DFT results

1. KTlI2 (No. 166): LDA calculated minimum vertical band gap 2.775 eV
2. InScZnO4 (No. 160), ε_biax = +1% in the (0001) plane: revTPSS calculated minimum vertical band gap 1.822 eV
3. ramsdellite TiO2 (No. 62): LDA calculated minimum vertical band gap 2.555 eV [expt.: TiO2 (anatase, I41/amd): smallest direct gap 3.5 eV]
4. CuBC4N4 (No. 215), ε_biax = -1% in the (110) plane: B3LYP (remark: doubtful: the step to a band edge, which was taken from another method's bands, may not hold here) calculated minimum vertical band gap 5.300 eV
5. CaZn2S3 (No. 12): r²SCAN calculated minimum vertical band gap 2.183 eV
6. Rb2TeCl4Br2 (No. 139), +1.6% strain along [110], no Poisson relaxation: GLLB-SC calculated minimum vertical band gap 3.961 eV
7. CsNa2BiSe4 (No. 121): HSE calculated minimum vertical band gap 1.813 eV
8. BaSr3O8 (Pmm2), +3.38% shear strain between [001] and [100]: GW (G0W0 from PBEsol) calculated minimum vertical band gap 5.269 eV, median optical transition energy 12.24 eV
9. AlGa3Ge4O14 (No. 1): r²SCAN calculated minimum vertical band gap 3.626 eV
10. CsAu (No. 221), at p = 8 GPa: PBE0@PBE calculated minimum vertical band gap 1.111 eV
11. Ga2Si2O7 (No. 12): GW (G0W0 from HSE06) calculated minimum vertical band gap 6.942 eV
12. GeHfO3 (R3m): r2SCAN-L calculated minimum vertical band gap 3.856 eV
13. NaBrF6 (No. 166): DD-r2SCANH calculated minimum vertical band gap 7.600 eV
14. Sr10N4SeS3 (No. 1): HSE12s+SOC calculated minimum vertical band gap 1.754 eV, direction-averaged hole mass m_h (harmonic mean) 2.021 m0
15. Ne (No. 225): HISS calculated minimum vertical band gap 15.99 eV [expt.: Ne (Fm-3m): band gap 21.58 eV (at an unstated temperature, by optical transmission, on a film)]
16. LaInCdTeSe2 (Pm): HSE calculated minimum vertical band gap 1.895 eV